r2SCANh gives Li3NiCoMnO6 in C2 a lattice constant a of 4.939 Å, a lattice constant b of 8.529 Å, a lattice constant c of 4.995 Å and a cell angle β of 109.40 degrees.
r2SCAN+D4 predicts that Au2 V1 in Cmcm has a volume of 16.5 Å³/atom. Measurements on it find a volume of 15.93 Å³/atom (diffraction).
CAM-B3LYP predicts that bismuth telluride iodide (BiTeI) in P3m1 (structure from r2SCAN with the rVV10 vdW correction) has a calculated least direct gap of 3.84 eV. When BiTeI (P-3m1) is measured, the band gap is 0.38 eV.
r2SCAN+D3 gives Ni3(BO3)2 in Pnnm (remark: D3 may have made this false) an energy of formation of -1.82 eV/atom.
RPBE gives magnesium gallium sulfide (MgGa₂S₄) in C2/c a lattice constant a of 13.328 Å, a lattice constant b of 23.129 Å, a lattice constant c of 6.540 Å and a cell angle β of 107.95 degrees.
PBE+D3 predicts that cobalt triantimonide skutterudite has an isotropic shear modulus of 62.4 GPa, an isotropic Young's modulus of 153 GPa, an isotropic Poisson's ratio of 0.229, an elastic constant C11 of 202 GPa, an elastic constant C12 of 40.6 GPa and an elastic constant C13 of 40.6 GPa. Experimentally, it has a shear modulus of 57 GPa (skutterudite, 298 K, 95% dense), a Young's modulus of 148 GPa (ultrasound and nanoindentation) and a Poisson's ratio of 0.2 (skutterudite, 298 K, 99% dense).
rev-vdW-DF2 gives yttrium platinum antimonide (YPtSb) in F4̄3m a volume of 23.8 Å³/atom. In the lab, it shows a volume of 23.05 Å³/atom (diffraction).
MS2 gives barium copper sulfide fluoride (BaCuSF) in P4/nmm a calculated band gap of 1.74 eV. Experimentally, it has a band gap of 3.2 eV (optical measurement).
BLYP predicts that tellurium-I has a lattice constant a of 5.234 Å and a lattice constant c of 5.914 Å. As measured, Te (P3121) has a = 4.45, c = 5.92 Å (hexagonal).
SCAN predicts that Zn2MoO4(SeO3) in P21 has a volume of 13.8 Å³/atom. Experimentally, it has a volume of 13.87 Å³/atom (293 K, diffraction).
GGA-PBE gives B1 In2 O12 P3 in P6₃/m an energy of formation of -2.09 eV/atom.
r2SCAN-L predicts that D023 zirconium trialuminide in I4/mmm has an energy of formation of -0.51 eV/atom. Measurements on it find a formation enthalpy of -206 kJ/mol (at 298 K, by solution calorimetry).
HSE06+D3 gives Tl4Ta2S11 in P-1 a calculated least direct gap of 2.13 eV.
B3LYP predicts that gamma-CsPbI3 in Pnma has a calculated band gap of 2.91 eV.
OFR2 gives calcium aluminum silicon nitride (CaAlSiN₃) in Cc an energy of formation of -1.40 eV/atom.
vdW-DF3-opt2 predicts that pyrope (Mg₃Al₂Si₃O₁₂) has an isotropic shear modulus of 88.0 GPa, an isotropic Young's modulus of 224 GPa, an isotropic Poisson's ratio of 0.274, an elastic constant C11 of 285 GPa, an elastic constant C12 of 105 GPa and an elastic constant C13 of 105 GPa. In the lab, it shows a shear modulus of 92 GPa (pyrope, garnet, single crystal, 298 K), a Poisson's ratio of 0.27 (pyrope, 298 K), a C11 of 296.2 GPa (garnet, Brillouin scattering) and a C12 of 111.1 GPa (pyrope, garnet, single crystal, 298 K).
QSGW gives Ga4 S7 Sn1 in Pc (structure relaxed at the r²SCAN level) a calculated least direct gap of 4.43 eV. As measured, it has a band gap of 3.1 eV.
AFQMC gives rock-salt NaBr in Fm-3m (on the r2SCAN+rVV10 structure) (remark: in a supercell of 8 atoms, carried to the infinite crystal by the RPA) a volume of 25.9 Å³/atom. Experimentally, it has a volume of 26.64 Å³/atom (diffraction).
r2SCAN0 predicts that Na1 O6 Sc1 Se2 in Pnma has a calculated band gap of 6.48 eV. When it is measured, the optical gap is 5.5 eV (298 K, UV-vis diffuse reflectance).
r2SCAN+rVV10 gives V6O13 in C2/m an elastic constant C33 of 292 GPa, an elastic constant C44 of 63.5 GPa and an elastic constant C66 of 54.3 GPa.
HSE06+D3 predicts that Y3Fe5O12 in Ia-3d has a calculated band gap of 3.19 eV. In experiments on it, the band gap is 3.0 eV.
vdW-DF3-opt2 predicts that Ir1 Mn1 Sn1 in F4̄3m has an energy of formation of -0.06 eV/atom.
PBE+D3 predicts that alpha-chromic oxide (remark: without LO-TO splitting) has a top optical phonon of 635 cm-1.
HSE gives K2NiF4-type SRO214 a calculated band gap of 1.56 eV.
B3LYP gives La2Zr2O7 in Fd-3m a bulk modulus of 163 GPa. In the lab, it shows a bulk modulus of 171 GPa (pyrochlore, 298 K, value for fully dense material, ultrasonic pulse-echo).
B3LYP gives arsenic(III) iodide (AsI₃) in R3̄ (remark: it relaxed far from the starting structure) a volume of 83.3 Å³/atom. Experimentally, it has a volume of 40.19 Å³/atom (diffraction).
LAK predicts that LiNiPO4 in Pnma has a volume of 10.0 Å³/atom. Experiment gives it a volume of 9.81 Å³/atom (diffraction).
DFT-LDA predicts that mercury thiochromite (HgCr₂S₄) in Fd3̄m (remark: the highest of several) has a LO phonon at Γ of 374 cm⁻¹.
rVV10 gives HgCl in I4/mmm an energy of formation of -0.65 eV/atom. When it is measured, the formation enthalpy is -0.687 eV/atom (298 K).
r²SCAN predicts that As1 Cl1 Hg3 S4 in P6₃mc has a volume of 25.1 Å³/atom.
HSE gives defect chalcopyrite HgIn₂Te₄ a lattice constant a of 6.353 Å and a lattice constant c of 12.531 Å. Experimentally, HgIn2Te4 (I-4) has a = 6.186, c = 12.37 Å (defect chalcopyrite, 298 K, structure assignment marked uncertain).
optB88-vdW predicts that H3 O6 Rb1 Se2 in P2₁2₁2₁ has a lattice constant a of 5.922 Å, a lattice constant b of 6.215 Å and a lattice constant c of 17.794 Å. As measured, it has a = 5.919, b = 6.252, c = 17.951 Å (diffraction, on the paper's own axes).